DFT results

Al₂Cu₂Pd₃Pt (#42) was studied in HSE06, where its average volume per atom equals 13.7 Å3/atom.
A sheet of TaV3Te8 (R-3m) (2 layers) was studied in r²SCAN+D3(BJ) (remark: doubtful: the cells may differ in a second way, such as a distortion that only some of them made, so their differences needn't come from the stated change), where its cleavage energy equals 0.31 J/m2.
Within HISS, BaCd₂K₂Te₄ (010) (#12) (9.2 Å film) is found to have a calculated smallest valence-to-conduction band gap at the same k-point of 1.679 eV.
Ga₃Ta₅ (#140) was studied in HSE06 (remark: doubtful: it includes the strain energy of another functional's geometry), where its formation enthalpy equals -0.36 eV per atom. As measured, it has a formation enthalpy of -226.4 kJ/mol (powder, direct synthesis calorimetry at 1373 K).
Within HSE06, the (100) surface of Sc3PdGe3 (C2/m) (9.5 Å film) is found to have a calculated energy band gap of 0.00 eV.
Within HSE06, Mg₂SSe₄Zn₃ (010) (#8) (8.1 Å film) is found to have a specific surface energy of 0.42 J/m2.
Within PBEsol, a substitutional Ca impurity at the Mg site in Mg₂Pt₃Si (#166) (1 in 8) is found to have a substitution energy E_sub of -0.48 eV.
A substitutional Sb impurity at the Pd site in In₇Pd₃ (#229) (1 in 12) was studied in AM05, where its density of electronic states g(E) within roughly 0.4 eV on either side of the Fermi level equals 0.297 states/eV per atom.